TaIrTe4 (space group Pmn21) was studied in MACE-MPA-0+D3(BJ) (machine-learned potential), where its average volume per atom equals 25.8 Å³/atom. Within DFT (PBEsol), YScH6O6 (space group P-6) is found to have an average volume per atom of 7.9 Å³/atom. Within DFT (PBEsol), NaCuNb2O6 (space group R3) is found to have an average volume per atom of 11.3 Å³/atom. Zn6S5Se (space group P-4m2) was studied in DFT (PBEsol), where its average volume per atom equals 19.7 Å³/atom. Within GFN1-xTB (tight binding), indium gallium aluminum nitride (InGa4AlN6) (space group P3m1) is found to have an average volume per atom of 13.5 Å³/atom. Within GFN1-xTB (tight binding), molybdenum rhenium sulfide (Mo3ReS8) (space group P-6m2) (-4.5% strain applied along the [1-100] axis) (remark: doubtful: it relaxed to a cell whose proportions differ from the given one's by over 8%) is found to have an average volume per atom of 17.3 Å³/atom. scandium aluminum arsenide (Sc2AlAs3) (space group P-6m2) was studied in PET-OMat-S (machine-learned potential), where its average volume per atom equals 20.4 Å³/atom. RuPtGeSi (space group P21) was studied in PET-OMat-S (machine-learned potential), where its average volume per atom equals 15.4 Å³/atom. Within SCAN, Pt is found to have an average volume per atom of 14.9 Å³/atom. In experiments on Pt (Fm-3m), the volume is 15.09 Å³/atom (diffraction). Within DFT (PBEsol), potassium sodium iron fluoride (KNaFeF4) (space group I4mm) (pressure: 6 GPa) is found to have an average volume per atom of 13.4 Å³/atom. Within DFT (PBEsol), niobium tungsten oxide (NbWO5) (space group I4mm) (pressure: 6 GPa) is found to have an average volume per atom of 17.5 Å³/atom. Within r2SCAN meta-GGA, strontium titanium oxide (SrTiO3) (space group Amm2) (ε_biax = -1% in the (010) plane) is found to have an average volume per atom of 11.8 Å³/atom. Measurements on unstrained SrTiO3 (Pm-3m) find a volume of 11.85 Å³/atom (diffraction). Pb3S2Te (space group I4/mmm) was studied in MACE-MPA-0 (machine-learned potential), where its average volume per atom equals 30.3 Å³/atom. zinc-blende InBi was studied in PET-OMat-S (machine-learned potential), where its average volume per atom equals 40.4 Å³/atom. Experiment gives InBi (P4/nmm) a volume of 29.88 Å³/atom (diffraction). ordered Al0.75Ga0.25Bi (space group P-43m) (ε_biax = -0.5% in the (001) plane) was studied in PET-MAD-S 1.6 (machine-learned potential), where its average volume per atom equals 32.2 Å³/atom. Within r²SCAN+D3(BJ), ordered TaSe1.25S0.75 (space group Cm) is found to have an average volume per atom of 21.3 Å³/atom. Within WC, L12 FePd3 is found to have an average volume per atom of 14.1 Å³/atom. Within DFT (PBEsol), ordered InP0.5As0.5 (space group Pm) (Pm-ordered, unlike-pair fraction 44%) is found to have an average volume per atom of 26.6 Å³/atom. Ag3Sb (space group Pmm2) (+0.8% uniaxial strain along [100]) was studied in DFT (PBEsol), where its average volume per atom equals 18.9 Å³/atom. As measured, unstrained Ag3Sb (Pmm2) has a volume of 18.69 Å³/atom (diffraction). ordered Cu3Sn0.5Ge0.5 (space group Pmm2) (+0.8% strain applied along the [010] axis) was studied in PET-MAD-S 1.6 (machine-learned potential), where its average volume per atom equals 13.2 Å³/atom. Within PET-OMAD-S (machine-learned potential), ordered Cd0.5Hg0.5S0.5Se0.5 (space group R3m) (ε_biax = -1.5% in the (0001) plane) is found to have an average volume per atom of 26.3 Å³/atom. intermetallic Ru7Ni3 (space group Amm2) (ε_biax = -1.6% in the (100) plane) was studied in PET-OMat-S (machine-learned potential), where its average volume per atom equals 12.7 Å³/atom. Sr2Tl2NP (space group Pmmm) (at 0.5 GPa) was studied in DFT (PBE), where its average volume per atom equals 29.0 Å³/atom. Within DFT (PBE), intermetallic CrAu4 (space group I4/m) (antiferromagnetic order between adjacent (001) planes) is found to have an average volume per atom of 17.3 Å³/atom.